Crystal, Space group, System, Functional, Calculated min. direct gap [eV], experiment
chalcopyrite Ga0.5Al0.5As(1 1 0) slab, No. 122, 6.0 Å thick, HSE06, 1.071, -
InAlSe2, P-1, "(100) surface, 14.8 Å film", HSE06, 1.819, -
β-osmium tetraphosphide(0 0 1) slab, -, 11.7 Å thick, r2SCAN, 0.529, "bulk OsP4 (h, triclinic, P-1): band gap = 0.6 eV (powder, 450 to 500 K, thermal gap, twice the resistivity activation energy, resistivity vs temperature)"
Ag2CdSiS4, No. 121, -, HSE06, 2.256, "Ag2CdSiS4 (Pmn21): band gap = 2.56 eV (powder, diffuse reflectance)"